Calculations on Mg2AlTaO6 [R3] (on the lattice of Mg2ScTaO6) with r2SCAN yield a shear modulus (VRH average) of 65.70 GPa, an E_Hill of 166.6 GPa, an elastic stiffness coefficient c11 of 262.4 GPa, an elastic stiffness coefficient c12 of 81.75 GPa and an elastic stiffness coefficient c13 of 38.47 GPa. With HSE06+D3(BJ), we obtain for C2N2Se [Cmce] (at 8 GPa) an atomic volume of 14.9 A^3/atom. In the lab, C2N2Se (Pbca) at ambient pressure shows a volume of 18.94 Å³/atom (200 K, diffraction).